Computed values

ordered Ga<sub>0.5</sub>Al<sub>0.5</sub>P<sub>0.5</sub>Sb<sub>0.5</sub> [I-4m2] by PET-OMAD-S (machine-learned potential) → mean atomic volume 24.2 Å³ per atom
ZnLa<sub>2</sub>O<sub>4</sub> [I4/mmm] by MACE-MPA-0+D3(BJ) (machine-learned potential) → mean atomic volume 13.7 Å³ per atom
Hf<sub>2</sub>TiVO<sub>8</sub> [Pm], ε<sub>biax</sub> = +0.75% in the (010) plane by DFT-PBEsol → mean atomic volume 18.4 Å³ per atom
BaPbBr<sub>6</sub> [R-3m] by WC → mean atomic volume 33.6 Å³ per atom
C15 ZrV<sub>2</sub> [Fd-3m], ε<sub>biax</sub> = -3.6% in the (001) plane by DFT-PBEsol → mean atomic volume 15.7 Å³ per atom; vs observed: unstrained ZrV2 (Fd-3m): volume 17.01 Å³/atom (diffraction)
ordered YSc<sub>0.5</sub>In<sub>0.5</sub>N<sub>2</sub> [C2/m], ε<sub>biax</sub> = +1% in the (100) plane by DFT-PBE → mean atomic volume 13.7 Å³ per atom
Ga<sub>2</sub>AlBAs<sub>4</sub> [Pm], 6 GPa by GFN1-xTB (tight binding) → mean atomic volume 19.0 Å³ per atom
NbW<sub>2</sub>Mo<sub>3</sub>C<sub>6</sub> [P3m1] by DFT-PBEsol → mean atomic volume 10.4 Å³ per atom
L12 CoNi<sub>3</sub> by PET-OMat-S (machine-learned potential) → mean atomic volume 10.8 Å³ per atom
CdHgSTe [P3m1], -0.5% uniaxial strain along [0001] by PBE+D3(BJ) → mean atomic volume 30.0 Å³ per atom
alpha-Na<sub>2</sub>MgPb by DFT-PBE → mean atomic volume 29.4 Å³ per atom; vs observed: volume 28.75 Å³/atom (293 K, diffraction)
Ta<sub>3</sub>VSe<sub>10</sub> [Cm], ε<sub>biax</sub> = +2% in the (001) plane by DFT-PBEsol → mean atomic volume 28.7 Å³ per atom
Al<sub>2</sub>B<sub>4</sub>N<sub>5</sub>P [Cm], 1.5 GPa by r2SCAN+rVV10 → mean atomic volume 11.5 Å³ per atom
ordered Sr<sub>0.5</sub>Ca<sub>0.5</sub>TiO<sub>3</sub> [Cmmm], ε<sub>biax</sub> = +2% in the (001) plane by rigid-ion Morse (force field) → mean atomic volume 12.0 Å³ per atom
Mg<sub>2</sub>GdCd<sub>5</sub> [Cmcm] by PBE+U → mean atomic volume 23.6 Å³ per atom
ordered Cd<sub>0.75</sub>Zn<sub>0.25</sub>Se [Cm] by Stillinger-Weber (force field) → mean atomic volume 26.4 Å³ per atom
PbPdF<sub>4</sub> [I4/mcm] by MACE-MPA-0 (machine-learned potential) → mean atomic volume 16.5 Å³ per atom
VFe5Sn2Ge2 [Cm] by DFT-PBE → mean atomic volume 15.1 Å³ per atom
SnO<sub>2</sub> [Imma] by MACE-MPA-0+D3(BJ) (machine-learned potential) → mean atomic volume 21.8 Å³ per atom; vs observed: SnO2 (P42/mnm): volume 11.91 Å³/atom (diffraction)
ordered Cs<sub>0.5</sub>Li<sub>0.5</sub>Te [P6<sub>3</sub>/mmc], 1.5 GPa by DFT-PBEsol → mean atomic volume 35.4 Å³ per atom
VWO<sub>5</sub> [I4mm] by SCAN → mean atomic volume 16.5 Å³ per atom
PbSi<sub>2</sub>N<sub>4</sub> [I-42d] by SevenNet-0 (machine-learned potential) → mean atomic volume 12.2 Å³ per atom
ordered Hf<sub>0.5</sub>Zr<sub>0.5</sub>S<sub>2</sub> [P-4m2] by DFT-PBEsol → mean atomic volume 19.9 Å³ per atom
ZrWGe4 [P2], +1.5% biaxial strain in the (001) plane by PET-MAD-S 1.6 (machine-learned potential) → mean atomic volume 16.8 Å³ per atom
ordered In<sub>0.6</sub>Al<sub>0.4</sub>P<sub>0.2</sub>Sb<sub>0.8</sub> [R3m] by DFT-PBE → mean atomic volume 31.8 Å³ per atom
PbSiCl6 [P312] by PBE+D3(BJ) → mean atomic volume 29.8 Å³ per atom
MnVPSb [P3m1], 2 GPa by PET-OMat-S (machine-learned potential) → mean atomic volume 15.7 Å³ per atom
Cu<sub>3</sub>NbSe<sub>2</sub>S<sub>2</sub> [Cmm2], ε<sub>biax</sub> = +1% in the (001) plane by DFT (r2SCAN) → mean atomic volume 22.0 Å³ per atom
PbHgS<sub>2</sub> [P3m1] by r2SCAN+D3(BJ) (remark: doubtful) → mean atomic volume 29.1 Å³ per atom
In4TeSe2S [Cm] by MACE-MPA-0 (machine-learned potential) → mean atomic volume 30.4 Å³ per atom
CoAgCuPd [P3m1], ε<sub>biax</sub> = +2.4% in the (0001) plane by EAM (force field) → mean atomic volume 16.0 Å³ per atom
Janus PtSSe by PBE+D3(BJ) → mean atomic volume 18.4 Å³ per atom